When Cu2TlCsBrCl3 (P1, #1) is calculated with r2SCAN meta-GGA, the volume per atom is 32.0 Å³/atom.

When rutile SnO2 (+2.4% shear deformation between [001] and [110]) is calculated with MGGAC, the calculated minimum direct energy gap is 2.389 eV. In the lab, unstrained SnO2 (P42/mnm) shows an optical gap of 3.63 eV (powder, diffuse reflectance).